When In$_{2}$S$_{3}$ (indium sulphide) (R$\bar{3}$m, no. 166) is calculated with PBE+D3(BJ), the calculated band gap is 0.51 eV. In experiments on In2S3 (I41/amd), the band gap is 2.12 eV (powder, optical characterisation).
We ran GW (G0W0@PBE) on Al$_{2}$PSb (P$\bar{4}$m2, no. 115) and found that its calculated band gap is 1.24 eV.
We ran DFT (LDA) on TaSi2C3 (P3m1) (+1% biaxial strain in the (0001) plane) and found that its calculated band gap is 0.00 eV.
We ran hybrid DFT (HSE06) on TiGeO$_{4}$ (F$\bar{4}$3m, no. 216) (lattice parameters set to SiGeO$_{4}$ values) and found that its calculated band gap is 6.98 eV.
When Mo2S2TeSe (P3m1) (+0.5% uniaxial strain along [11-20]) is calculated with DFT (LDA), the calculated band gap is 0.24 eV.
We ran hybrid DFT (HSE06) on Cd$_{2}$SeTe (R$\bar{3}$m, no. 166) and found that its calculated band gap is 0.00 eV.
When a sheet of InSe (indium monoselenide) is calculated with DFT (PBEsol), the calculated band gap is 1.64 eV.
When Sn$_{4}$S$_{4}$Se$_{3}$Te (P3m1, no. 156) ([11$\bar{2}$0] axis strained uniaxially by +2%) is calculated with PBE+D3(BJ), the calculated band gap is 0.00 eV.
We ran PBE0 on Sn$_{2}$Ge$_{3}$Si$_{3}$ (Cm, no. 8) ([001] axis strained uniaxially by +0.8%) and found that its calculated band gap is 0.00 eV.
We ran DFT (LDA) on Ca$_{3}$ZnO$_{4}$ (Imm2, no. 44) and found that its calculated band gap is 2.28 eV.
When LaCu$_{2}$Si$_{2}$ (I4/mmm, no. 139) is calculated with PBE+SOC, the calculated band gap is 0.00 eV. As measured, LaCu2Si2 (I4/mmm) has a band gap of 0 eV (ThCr2Si2 type, a metal, no gap).
When Sc$_{5}$AlN$_{6}$ (P2/m, no. 10) is calculated with RPBE, the calculated band gap is 0.25 eV.